DFT results

KO10V4 in Cmcm
functional: LDA
V/N: 12.4 Å3/atom
measured: volume 13.26 Å³/atom (diffraction)

B1 sodium fluoride
functional: r²SCAN-L
TO phonon wavenumber at the Brillouin zone centre: 262 cm⁻¹
measured: zone-centre TO phonon 246 cm⁻¹ (far-infrared spectroscopy)

inverse spinel cobalt gallate in Imma, on the r2SCAN+U structure
functional: r²SCANh
calculated energy band gap: 2.06 eV
measured: CoGa2O4 (Fd-3m): optical gap 3.55 eV (single crystal, melt-grown bulk, ellipsometry)

Al2Fe3Si4 in Cmcm
functional: PBEsol
ΔEf: -0.51 eV atom⁻¹